DFT results

According to MACE-MPA-0 (machine-learned potential), SnSi4C5 (Imm2) (-1% biaxial strain in the (001) plane) has an energy relative to the unstrained cell of 2.366 meV/atom and a mean in-plane stress, positive in tension of -3.292 GPa. At the DFT (PBEsol) level, AuAgHg₂ (Pmm2, orthorhombic) shows a formation energy of 0.02 eV per atom. At the RPBE level, PtPdSi₂ (Pmn2₁, orthorhombic) shows a density of states within about 0.2 eV of the Fermi level of 0.272 states/eV per atom. According to PET-OMat-S (machine-learned potential), In3GaS4 (I422) (at 0.5 GPa) has a volume of 24.6 Å³ per atom. At the DFT (PBE) level, AlSb (Fm3̄m, cubic) (on the lattice of InSb) shows a calculated band gap of 0.00 eV. In experiments on unstrained AlSb (F-43m), the band gap is 1.62 eV (300 K). According to rev-vdW-DF2, SnGe7Se8 (Cm) has a mean electron effective mass of 0.23 electron masses. At the HSE06@PBE level, a 2D slab of BiSbTe₃ (remark: doubtful) shows an electron affinity of 4.28 eV. According to DFT (PBEsol), KCoF3 (P4/mmm) has a density of states within about 0.4 eV of the Fermi level of 0.689 states/eV per atom and a largest spin moment on one atom of 2.582 μB. In experiments on KCoF3 (P4/mmm), the ordered moment is 3.33 μB (powder, for Co, neutron diffraction). According to HSE06@PBE, Ga₄Te₂SeS (P3m1, trigonal) has a calculated band gap of 0.49 eV. At the WC level, Zr₂WSiO₈ (R3m, rhombohedral) (+0.75% uniaxial strain along [0001]) (remark: doubtful: the average over energy may be far from the value at the Fermi level itself, and can even change the other way) shows a density of states within about 0.4 eV of the Fermi level of 0.322 states/eV per atom. According to DFT (PBEsol), MnCoW2O8 (P2) (-0.75% uniaxial strain along [001]) has a longest distance from O to its first shell of neighbours of 2.126 Å and a mean transverse strain of 0.239 %. According to hybrid DFT (HSE06), Ba₃HfTi₂O₉ (P4/mmm, tetragonal) (at 15 GPa) has a calculated band gap of 3.35 eV. According to PBE+D3(BJ), Li₃PS₄ (I4̄2m, tetragonal) (+0.75% biaxial strain in the (110) plane) has a calculated smallest direct gap of 2.769 eV. According to TPSS, NbWO₅ (I4mm, tetragonal) (at 8 GPa) has a calculated band gap of 0.00 eV. At the DFT (PBEsol) level, Ca₃WO₆ (R3̄, rhombohedral) shows a lowest optical phonon at the zone centre (negative if imaginary) of 101.8 cm⁻¹, a mean electronic relative permittivity of 4.034, a long-wavelength refractive index (mean over directions) of 2.008 and a birefringence (extraordinary less ordinary index) of -0.046. According to PET-OMat-S (machine-learned potential), LaYO₃ (P3̄m1, trigonal) has a volume of 15.2 Å³ per atom. At the DFT (r2SCAN) level, Ni₂MnFe (P4/mmm, tetragonal) shows a density of states within about 0.2 eV of the Fermi level of 0.638 states/eV per atom, a mean Fermi velocity of 4.212 10⁵ m/s, a spin polarisation near the Fermi level of -54.05 % and a largest spin moment on one atom of 3.677 μB. According to PET-OMat-S (machine-learned potential), GaIn₂BSb₄ (Pm, monoclinic) has a volume of 29.9 Å³ per atom. According to DFT (PBEsol), AlIn3N4 (P-43m) has a formation energy of -0.36 eV per atom. At the DFT (r2SCAN) level, MoRe (Pm3̄m, cubic) shows a density of states within about 0.2 eV of the Fermi level of 0.908 states/eV per atom and a mean Fermi velocity of 6.380 10⁵ m/s. At the PBE+D3 level, GaAl₂N₃ (P3m1, trigonal) (+1% uniaxial strain along [0001]) shows a calculated smallest direct gap of 2.885 eV. In the lab, GaAl2N3 (alloy, P63mc) shows a band gap of 4.87 eV (film, optical transmittance and reflectance). According to HSEsol, InGaAl₃As₅ (R3m, rhombohedral) (+1.5% biaxial strain in the (0001) plane, other dimensions held) has a calculated smallest direct gap of 0.893 eV. According to PET-OMAD-S (machine-learned potential), Ga₈PAs₆Sb (Pmm2, orthorhombic) (+2% biaxial strain in the (001) plane) has a volume of 23.5 Å³ per atom. According to vdW-DF-cx, HfTiNb₂O₈ (C222, orthorhombic) has a net magnetic moment of 0.08 μB per atom. At the DFT (r2SCAN) level, MgAl₂CGe (P3m1, trigonal) (at 1.5 GPa) shows a change in volume of -1.664 %. At the DFT (r2SCAN) level, Cs3MnCo2F9 (P63/mmc) shows a net magnetic moment of 0.00 μB per atom. According to DFT (PBE), HfZrTi₂Si₈ (Cm, monoclinic) (+0.5% biaxial strain in the (001) plane) has a lattice constant a of 7.272 Å, a lattice constant b of 7.278 Å, a lattice constant c of 7.298 Å, a density of 5.240 g/cm³, a mean distance to the nearest neighbour of 2.548 Å and a shortest distance from Si to its first shell of neighbours of 2.414 Å. According to PW91, Zr₅CN₄ (R3̄m, rhombohedral) has a calculated band gap of 0.00 eV. According to DFT (PBE), Nb₂WHfO₈ (C2/m, monoclinic) (on the lattice of Nb2WVO8) has a density of states within about 0.4 eV of the Fermi level of 0.495 states/eV per atom. At the DFT (LDA) level, a 2D slab of CuSe (on the lattice of FeSe) shows a work function of 5.88 eV. At the PET-OMAD-S (machine-learned potential) level, Ag₁₁CuSn₄ (Fmm2, orthorhombic) (+3% biaxial strain in the (010) plane) shows a volume of 18.3 Å³ per atom. At the DFT (PBE) level, RuZrMo4N6 (P3m1) (-1% uniaxial strain along [1-100]) shows a density of states within about 0.4 eV of the Fermi level of 0.548 states/eV per atom, an energy relative to the unstrained cell of 1.185 meV/atom and a uniaxial stress, positive in tension of -3.513 GPa.